Computed values

rhombohedral ordered In₀.₂Al₀.₈N (R3̄m, No. 166), -2.25% biaxial strain in (0001), no Poisson relaxation by PBEsol -> directional harmonic mean hole mass ⟨1/mh*⟩⁻¹ 0.653 m_e, elastic strain energy 19.94 meV atom⁻¹, ⟨σ∥⟩ (tension positive) -16.06 GPa
monoclinic intermetallic Hf₄AuAgAl₆ (C2/m, No. 12), (001) in-plane biaxial strain of -2% by PBEsol -> unit-cell edge length a 8.815 Å, b-axis lattice constant 5.181 Å, c-axis length 9.232 Å, crystal density 9.845 g/cc, mean nearest-neighbour (NN) spacing 2.715 Å, shortest bond length from Ag to its first coordination sphere 2.556 Å
tetragonal ordered PbS₀.₅Se₀.₅ (P4/mmm, No. 123) by HSE06@PBE -> computed VBM–CBM gap 0.45 eV [measured: PbS0.5Se0.5 (alloy, Fm-3m): band gap = 0.33 eV (300 K)]
MoSeTe (P-6m2) by rev-vdW-DF2 -> computed VBM–CBM gap 0.56 eV
rock-salt MgS by AM05 (remark: without LO-TO splitting) -> highest-frequency Γ mode without LO–TO splitting 241 cm-1 [measured: highest zone-centre phonon = 240 cm⁻¹ (infrared spectroscopy)]
NaCl-type HgTe, NaCl-type starting structure by PBEsol -> density of states within about 0.4 eV of the Fermi energy 0.524 states/eV per atom, arithmetic mean of the Voigt and Reuss shear moduli 19.60 GPa, VRH Young's modulus 52.99 GPa, elastic stiffness coefficient c11 101.4 GPa, elastic stiffness coefficient c12 38.78 GPa, elastic stiffness coefficient c44 14.20 GPa [measured: HgTe (F-43m): shear modulus = 14.7 GPa, Young's modulus = 39.4 GPa (290 K, Hill average from single-crystal stiffnesses)]
orthorhombic ordered PbHf₀.₅Ti₀.₅O₃ (Pmm2, No. 25), +1.6% biaxial strain in (001), no Poisson relaxation by MS2 -> computed lowest direct bandgap 2.596 eV
GeSi7 (Pm), on the lattice of SnSi7 by r2SCAN -> arithmetic mean of the Voigt and Reuss shear moduli 63.20 GPa, VRH Young's modulus 146.2 GPa, ν_VRH 0.157, longitudinal wave speed cL in a polycrystal 7.772 km s⁻¹, transverse elastic wave velocity in the polycrystal 4.957 km s⁻¹